formula	space group	system	functional	remark	calculated band gap [eV]	experiment
SrPbSn2O6 (strontium lead tin oxide)	Pmn21, no. 31	-	r²SCAN	-	2.03	-
YScGaN3 (yttrium scandium gallium nitride)	P3m1, no. 156	with the lattice vectors of YScInN3	HSE03	-	1.76	-
Cs2Rb2Cl3Br	P4mm, no. 99	+1.6% biaxial strain parallel to (100)	B3LYP	-	6.03	-
GeSiN2	R3m, no. 160	-	HSE06@PBE	-	2.49	-
Si5Ge3	P-43m, no. 215	-1.5% [110] uniaxial strain	r²SCANh	-	0.97	-
barium peroxide (BaO2)	Pnma, no. 62	-	GGA-PBEsol	-	3.56	-
TiNbN2 (titanium niobium nitride)	P4/mmm, no. 123	+1% [110] uniaxial strain	GGA-PBEsol	-	0.00	-
silver(I) selenide (Ag2Se)	I4/mmm, no. 139	+0.5% biaxial strain parallel to (001)	LDA (VWN)	-	0.00	unstrained Ag2Se (P212121): band gap 0.08 eV (293 K)
PbNbO3 (lead niobium oxide)	Pm-3m, no. 221	(001)-plane biaxial strain: -3.6%, cell clamped out of plane	GGA-PBEsol	-	0.00	-
Sr2Ca2As2O	Cmm2	-1% biaxial strain in the (100) plane	LAK	-	1.70	-
Cd5HgS3Se3	P3m1, no. 156	-	GGA-PBEsol	doubtful: the gap is so narrow that the bands may be crossed or inverted	0.13	-
PbMgSeTe	R3m	on the lattice of PbCdSeTe	GGA-PBEsol	-	0.47	-
Pb2HfZrO6 (lead hafnium zirconium oxide)	P4/mmm, no. 123	under 8 GPa pressure	GGA-PBEsol	-	2.38	-
AsSbSTe2	-	sheet	PBE0@PBE	-	1.69	-
SnO2	P42/nmc	-	PW91	-	0.88	SnO2 (phase not stated): band gap 3.5 eV (before swift heavy ion irradiation)
antimony sulfide (Sb2S3)	R-3m, no. 166	-1.2% biaxial strain parallel to (0001)	GGA-PBE	-	0.25	unstrained Sb2S3 (Pnma): band gap 1.7 eV (0 K)
BiFeO3	P4mm	-	rSCAN	-	1.56	-
rock-salt scandium phosphide	Fm-3m, no. 225	-	optB88-vdW	-	0.00	band gap 1.1 eV
In3GaTe2Se2	P3m1, no. 156	-0.5% biaxial strain parallel to (0001)	LDA	-	0.17	-
CoTi	P-3m1	on the lattice of CoAl	GGA-PBEsol	-	0.00	unstrained CoTi (Pm-3m): band gap 0 eV (a metal, no gap)
LaBiAl2O6 (lanthanum bismuth aluminum oxide)	R32, no. 155	-1.5% biaxial strain parallel to (0001)	revPBE+D3(BJ)	-	2.51	-
CdZnS2 (cadmium zinc sulfide)	P-3m1, no. 164	-	PW91	-	0.77	-
In2AlAs3 (indium aluminum arsenide)	P3m1, no. 156	with the lattice vectors of In2GaAs3	LDA	-	0.00	-
CdHgZnS3 (cadmium mercury zinc sulfide)	P3m1, no. 156	-	r²SCAN	-	0.81	-
GaAl2As3 (gallium aluminum arsenide)	I-4m2, no. 119	+2% [001] uniaxial strain	HSE06@PBE	-	1.99	-
Sb2Te3	R-3m	-4.5% biaxial strain in the (0001) plane, other dimensions held	HSE	-	0.00	unstrained Sb2Te3 (rhombohedral tetradymite-type, R-3m): band gap 0.26 eV (4.2 K, tunnelling spectroscopy)
SnSb2Te4	-	sheet, -1.5% biaxial strain in its plane	r²SCAN	-	0.82	-
cobalt ferrite (CoFe2O4)	Fd-3m, no. 227	+0.5% biaxial strain parallel to (001)	GGA-PBEsol	-	0.00	-
marcasite-type ruthenium diarsenide	Pnnm, no. 58	-	GGA-PBE	-	0.46	band gap 0.69 eV (powder, temperature-dependent resistivity)
ZrTi2Nb2N5 (zirconium titanium niobium nitride)	R3m, no. 160	-	r²SCAN+rVV10	-	0.00	-
ZrAlC2 (zirconium aluminum carbide)	P4/mmm, no. 123	-	GGA-PBEsol	-	0.00	-
cadmium(II) iodide (CdI2)	-	two-dimensional structure	GGA-PBEsol	-	2.44	-